Calculated properties

Formula & Space group & Method & Result & observed \\
\hline
AgF2 & Pbca & HSE06 hybrid DFT & calculated minimum direct energy gap 2.74 eV; mass per unit volume 5.51 g/cm³ & band gap = 2.2 eV (alpha-AgF2, ceramic, spectroscopic ellipsometry), density = 5.942 g/cm³ (orthorhombic) \\
Pb$_{3}$C$_{2}$O$_{6}$F$_{2}$ & C2 & HSE06 hybrid DFT & calculated minimum direct energy gap 5.26 eV & - \\
OH$_{2}$Br$_{2}$Cl & P1 & optB86b-vdW & calculated minimum direct energy gap 1.84 eV & - \\
ordered Cs$_{0.5}$Li$_{0.5}$Ge & Fd$\bar{3}$m & HSE06 hybrid DFT & calculated minimum direct energy gap 0.97 eV & - \\
normal spinel TiMg$_{2}$O$_{4}$ & - & r2SCAN meta-GGA & calculated minimum direct energy gap 5.00 eV & - \\
PtCs$_{6}$SeI$_{2}$ & P2$_{1}$/m & HSE06 hybrid DFT & calculated minimum direct energy gap 2.67 eV & - \\
FeCoCsO$_{4}$ & I$\bar{4}$ & r2SCAN meta-GGA & calculated minimum direct energy gap 1.32 eV & - \\
UO$_{4}$H$_{2}$ & Aea2 & HSE06 hybrid DFT & calculated minimum direct energy gap 4.57 eV & - \\
MnAgCl$_{3}$ & R$\bar{3}$ & r²SCAN+U+rVV10 & calculated minimum direct energy gap 3.49 eV & - \\
Sn$_{2}$InRbSe$_{6}$ & P6$_{3}$/mcm & HSE06 hybrid DFT & calculated minimum direct energy gap 1.95 eV & - \\
Rb2LiFeF6 & P-3m1 & r²SCAN+U & calculated minimum direct energy gap 3.85 eV & - \\
Ag$_{5}$AsS$_{4}$Br$_{2}$ & Amm2 & HSE06 hybrid DFT & calculated minimum direct energy gap 2.03 eV & - \\